DFT results

| formula | space group | system | method | remark | result | experimental value |
|---|---|---|---|---|---|---|
| TlAgI2 | I4/mcm | at 2 GPa | DFT (r2SCAN) | - | lowest zone-center optical phonon frequency (negative if imaginary) 25.40 cm^-1 | - |
| ZnGePAs | R3m | at 4 GPa | DFT (r2SCAN) | - | lattice parameter a 3.866 Å; lattice parameter c 18.85 Å; ρ 4.979 g/cm3; average nearest-neighbor distance ⟨dNN⟩ 2.311 Å; min. As–1NN distance 2.467 Å; longest center-to-vertex distance in the As coordination polyhedron 2.500 Å | - |
| GaCsTe2 | P4_2/m | - | DFT (r2SCAN) | - | V/N 55 Å3/atom | GaCsTe2 (C2/c): volume 38.40 Å³/atom (diffraction) |
| NbCrSr2O6 | C2/m | +3% uniaxial strain along [010], other dimensions held | DFT (PBEsol) | not the ground state | largest atomic spin magnetic moment 2.362 μB; strain energy Es 9.898 meV/atom; uniaxial stress σ (positive in tension) 8.572 GPa | - |
| Pd5Ta | C2/m | - | DFT (PBEsol) | without LO-TO splitting | highest optical phonon frequency at Γ 217 cm^-1 | - |
| ordered In0.5Ga0.25Al0.25P | Pm | -2% uniaxial strain along [010] | SCAN+rVV10 | - | V/N 22 Å3/atom | - |
| Si2CGe | I-42d | -1.5% biaxial strain in the (001) plane | PBEsol on HSE06 bands+SOC | - | isotropically averaged electron mobility μe at 300 K 1899 cm2/V·s; electron mobility at 300 K averaged over directions in the strained plane 2559 cm2/V·s; out-of-plane electron mobility at 300 K under in-plane strain 580.3 cm2/V·s; orientation-averaged mobility of holes at 300 K 66.70 cm2/V·s; mean μp within the strained plane at T = 300 K 60.89 cm2/V·s; mobility of holes along the normal to the strained plane at T = 300 K 78.32 cm2/V·s | - |
| CrRb2Br4 | I4/mmm | on the lattice of Rb2CrCl4 | OFR2 | - | net magnetic moment μ 0.6 μ_B/atom | - |